{"formula": "ordered AlAs0.8Sb0.2", "sg": "I-4, No. 82", "case": "+0.75% axial strain in the [001] direction", "xc": "vdW-DF2", "volume per atom [Å^3/atom]": 26.3}
{"formula": "Cu9Ca2Sr", "sg": "R-3m, No. 166", "xc": "MACE-MPA-0 (machine-learned potential)", "lowest zone-center optical phonon frequency (negative if imaginary) [cm⁻¹]": 78.49}
{"formula": "AuLaO3", "sg": "Pm-3m, No. 221", "xc": "vdW-DF-cx", "E_f [eV/atom]": -1.57}
{"formula": "TiV2W", "sg": "Immm", "case": "-1% biaxial strain in the (100) plane", "xc": "MACE-MPA-0 (machine-learned potential)", "volume per atom [Å^3/atom]": 14.8}
{"formula": "ZrS2I2", "sg": "P-1", "case": "+0.5% biaxial strain in the (001) plane", "xc": "TASK", "computed band gap [eV]": 1.92}
{"formula": "beta-WB", "sg": "Cmcm", "xc": "AM05", "electronic density of states near the Fermi level (within about 0.2 eV) [states/eV per atom]": 0.398, "Fermi-surface average of vF [10⁵ m/s]": 6.575}
{"formula": "ordered Cd0.75Hg0.25Se0.625Te0.375", "sg": "P3m1, No. 156", "xc": "r²SCAN0", "computed Eg (direct) [eV]": 1.154}
{"formula": "Ag2Mg2Sr3Sb4", "sg": "P-3m1, No. 164", "case": "with the lattice vectors of Sr3Mg2Ag2As4", "xc": "PET-MAD-S 1.6 (machine-learned potential)", "single-crystal elastic constant C44 [GPa]": 45.62, "polycrystalline Poisson's ratio ν (Hill average)": 0.291, "polycrystalline P-wave velocity [km/s]": 4.723, "polycrystalline shear wave velocity [km/s]": 2.564, "Debye temperature derived from elastic moduli [K]": 291.2}
{"formula": "Zn6RuFe", "sg": "Cmcm, No. 63", "case": "shear strain of +1.5% between the [010] and [001] directions", "xc": "HSE06", "electronic density of states near the Fermi level (within about 0.4 eV) [states/eV per atom]": 0.160, "max. atomic spin moment ms [μB]": 2.761}
{"formula": "CuPdLa2Si4", "sg": "Amm2, No. 38", "xc": "r²SCAN", "E_f [eV/atom]": -0.78}
{"formula": "Sc3SbSe2Te4", "sg": "Pm, No. 6", "xc": "r²SCAN+D3(BJ)", "remark": "doubtful", "harmonic mean of the directional hole effective masses [m_e]": 0.797}
{"formula": "CuCl2", "case": "sheet, +2.4% uniaxial strain in its plane, at right angles to a shortest lattice vector, other dimensions held", "xc": "r²SCAN+D4", "electron affinity (EA) [eV]": 6.29}
{"formula": "CuBa2LiSb2", "sg": "P-6m2, No. 187", "xc": "PET-OMat-S (machine-learned potential)", "E_f [eV/atom]": -0.79}
{"formula": "TlSe-type InTlTe2", "xc": "r²SCAN", "G_VRH [GPa]": 13.07, "Young's modulus (Voigt–Reuss–Hill average) [GPa]": 32.99, "single-crystal elastic constant C11 [GPa]": 34.44, "single-crystal elastic constant C12 [GPa]": 15.71, "single-crystal elastic constant C13 [GPa]": 13.00}
{"formula": "CO2", "sg": "P4_2/mnm, No. 136", "xc": "optB88-vdW", "volume per atom [Å^3/atom]": 13.6, "lab value": "CO2 (Pa-3): volume = 14.82 Å³/atom (150 K, diffraction)"}
{"formula": "KMnBr6", "sg": "R-3", "xc": "r²SCAN", "volume per atom [Å^3/atom]": 32.4}
{"formula": "Pt2PdFe2Mn", "sg": "P4mm, No. 99", "xc": "HSE06", "remark": "not the ground state; doubtful: the cell isn't fully relaxed", "electronic density of states near the Fermi level (within about 0.2 eV) [states/eV per atom]": 0.326, "DOS spin polarization near EF [%]": -45.05, "max. atomic spin moment ms [μB]": 4.428}
{"formula": "Ru7Co", "sg": "Fm-3m", "xc": "SevenNet-l3i5 (machine-learned potential)", "lowest zone-center optical phonon frequency (negative if imaginary) [cm⁻¹]": 62.45}
{"formula": "Y2ScAlO6", "sg": "R-3", "xc": "r²SCAN", "strong optical absorption onset E_onset at 10 μm⁻¹ [eV]": 5.769, "optical reflectivity at a wavelength of 589 nm [%]": 12.20, "refractive index at 589 nm": 2.073, "k at 589 nm": 0.000, "refractive index at 193 nm": 2.733, "k at 193 nm": 0.892}
{"formula": "VOF2", "sg": "Imm2, No. 44", "case": "↑↑↓↓ spin order", "xc": "LDA", "magnetic moment per atom [Bohr magnetons per atom]": 0.00}
{"formula": "Al5Co2Ta", "sg": "I4/mmm, No. 139", "xc": "PET-OMat-S (machine-learned potential)", "G_VRH [GPa]": 93.35, "Young's modulus (Voigt–Reuss–Hill average) [GPa]": 229.3, "single-crystal elastic constant C11 [GPa]": 259.1, "single-crystal elastic constant C12 [GPa]": 81.49, "single-crystal elastic constant C13 [GPa]": 91.80, "single-crystal elastic constant C33 [GPa]": 220.2}
{"formula": "MnTiVS4", "sg": "Cm", "xc": "N12", "magnetic moment per atom [Bohr magnetons per atom]": 0.33}
{"formula": "AgScS2O8", "sg": "C2/m", "xc": "HSE06", "optical reflectivity at a wavelength of 589 nm [%]": 5.958, "refractive index at 589 nm": 1.646, "k at 589 nm": 0.000, "refractive index at 193 nm": 1.963, "k at 193 nm": 0.126}
{"formula": "C18H12N6NiS4", "sg": "P-1", "case": "at 3 GPa", "xc": "r²SCAN+D3(BJ)", "longest C–X distance (X = first-shell neighbor) [angstrom]": 1.399, "volumetric strain [%]": -11.89}